Simulation summary

- Cl2 Li1 O4 Sb3 (110) [Amm2, no. 38], 7.5 Å film: r²SCAN+rVV10 calculated band gap 3.21 eV
- Ag3 Cu2 Pd1 Sn2 [Pm, no. 6]: DFT (PBEsol) near-Fermi-level density of states (DOS, window half-width ≈ 0.4 eV) 0.320 states/eV per atom, energy of mixing ΔE_mix (reference states: Cu3Ag3Sn2 and Ag3Pd3Sn2, both in space group Pmm2) -12.37 meV/atom
- Pd3 S2 Sn2 [I213, no. 199]: DFT-LDA near-Fermi-level density of states (DOS, window half-width ≈ 0.4 eV) 0.343 states/eV per atom
- Ag1 Tb1 Te2 (001) [P-421m, no. 113], 9.4 Å film: DFT (PBEsol) (remark: not the ground state; doubtful) calculated band gap 0.00 eV
- 1T-hafnium(IV) sulfide, Zn substitutional on Hf, 1 in 9: rVV10 substitutional energy 5.44 eV
- Sc2 Y3 (11-20) [R-3m, no. 166], 5.1 Å film: DFT-LDA work function Φ 3.13 eV
- Fr4 Ir1 O4 [C2/m, no. 12], neutral Ir vacancy, 36-atom cell: DFT (PBEsol) (remark: not the ground state) calculated gap between the highest occupied and lowest unoccupied levels 0.000 eV
- Cu2 Sc2 Sn1 [Cmmm, no. 65]: PET-OMat-S (machine-learned potential) E_form -0.45 eV/atom
- Nb3 Se1 Te7 W1 [Cm, no. 8], Ta substitutional on Nb (site 2 of 3), 1 in 9: HSEsol near-Fermi-level density of states (DOS, window half-width ≈ 0.4 eV) 0.509 states/eV per atom
- Au2 La3 Mg3 Pd1 [P31m, no. 157], Y substitutional on La, 1 in 9: HISS near-Fermi-level density of states (DOS, window half-width ≈ 0.4 eV) 0.686 states/eV per atom
- Ca4GeS5, (100) film, about 9 Å thick (on the ordered crystal's own axes), with Pb for the outermost Ca: DFT (PBEsol) ionization energy 4.39 eV
- Ir8Ni [I4/mmm]: r2SCAN meta-GGA calculated band gap 0.00 eV
- F1 Nd1 S1 [P4/nmm, no. 129]: DFT (PBEsol) a 3.891 Å, lattice parameter c 6.802 Å, density ρ 6.297 g cm⁻³, average nearest-neighbor distance 2.610 Å, separation of the closest pair of atoms 2.498 Å; vs experimental value: a = 3.9 Å (PbFCl type, X-ray powder diffraction), density 6.1 g/cm³ (tetragonal PbFCl type, 298 K, directly measured, not X-ray)
- Co3 Cr1 [Pm-3m, no. 221]: PET-OMat-S (machine-learned potential) G_VRH 127.5 GPa, E_Hill 285.0 GPa, elastic constant C11 223.3 GPa, elastic constant C12 74.34 GPa, elastic constant C44 182.8 GPa, Poisson's ratio (Voigt–Reuss–Hill average) 0.117
- Al2 As1 In4 P5 [Pmm2, no. 25], Ga substitutional on Al (site 1 of 2), 1 in 4: HSE06 hybrid DFT (remark: doubtful) calculated max. energy gap near E_F 1.635 eV
- L21 TiCo2Si (110), 6.0 Å film: r2SCAN meta-GGA magnetic moment 0.25 μB per atom
- D019 WIr3 [P63/mmc, no. 194]: r2SCAN meta-GGA cell volume per atom 14.5 A^3/atom; vs experimental value: volume 14.35 Å³/atom (diffraction)
- Ba2MgP2 [Cmc21], (100) surface, 8.9 Å film: WC electron affinity 1.82 eV
- BaLaTe2 [R3m], Sr substituting for Ba, 1 in 7: MS-PBEl near-Fermi-level density of states (DOS, window half-width ≈ 0.4 eV) 0.514 states/eV per atom
- Se3 Sn2 Sr1 (10-10) [P-3m1, no. 164], 14.8 Å film: HSE06 hybrid DFT calculated band gap 1.02 eV
- Au12 Ge1 [Im-3, no. 204]: DFT (PBEsol) calculated band gap 0.00 eV
- B2 Ti1 W1 (110) [Amm2, no. 38], 6.6 Å film: r2SCAN meta-GGA work function Φ 4.38 eV
- Ca2NiCu [R3m], (11-20) surface, 6.1 Å film: mBEEF calculated band gap 0.00 eV
- I3 In1 Sn1 [C2/m, no. 12]: HISS+SOC average electron effective mass 0.41 m_e